Ni6TaCa (P4/mmm); r2SCAN; computed energy gap: 0.0 eV
Pb2Ti4O9F2 (C2/m); HSEsol; computed energy gap: 3.6 eV; vs experimental value: optical gap 3.0 eV (at an unstated temperature, by diffuse reflectance spectroscopy)